Computed values

r²SCAN+rVV10 gives triclinic SiClF2 (P-1) an atomic volume of 18.9 A^3/atom.
DFT-r2SCAN predicts that hexagonal Nb4B7 (P-6m2) has an atomic volume of 9.9 A^3/atom.
DFT-PBE gives ZrCuGeSb (P4/nmm) an atomic volume of 19.0 A^3/atom.
DFT-HSE06 gives tetragonal Li8N2Te (I41md) an atomic volume of 11.7 A^3/atom.
DFT-r2SCAN gives monoclinic DyWN2 (C2/m) an atomic volume of 12.0 A^3/atom.
DFT-r2SCAN gives cubic CsPaO3 (Pm-3m) an atomic volume of 17.4 A^3/atom.
DFT-r2SCAN gives CsSnAsF6 (R3m) an atomic volume of 23.7 A^3/atom.
DFT-r2SCAN gives tetragonal Sc2Zr4NbIr3 (P4/mbm) an atomic volume of 20.6 A^3/atom.
r²SCAN+rVV10 predicts that monoclinic Li3Y4Ir2I6 (Pm) has an atomic volume of 28.3 A^3/atom.
DFT-r2SCAN gives Li3IrPd2 (P-6m2) an atomic volume of 13.5 A^3/atom.
DFT-r2SCAN predicts that orthorhombic CsTaSe3 (Cmc21) has an atomic volume of 31.8 A^3/atom.
DFT-HSE06 gives inverse spinel MgGa2O4 (Imma) an atomic volume of 10.1 A^3/atom.
DFT-r2SCAN gives tetragonal Sc2Ir5SiB2 (P4/mbm) an atomic volume of 13.1 A^3/atom. As measured, it has a volume of 13.06 Å³/atom (diffraction).
DFT-r2SCAN predicts that tetragonal CoBe2As (P4/nmm) has an atomic volume of 13.5 A^3/atom.
r²SCAN+rVV10 gives tetragonal LaRuSi (P4/nmm) an atomic volume of 21.2 A^3/atom. When it is measured, the volume is 20.92 Å³/atom (diffraction).
DFT-r2SCAN gives orthorhombic PrInO3 (Pnma) an atomic volume of 13.9 A^3/atom.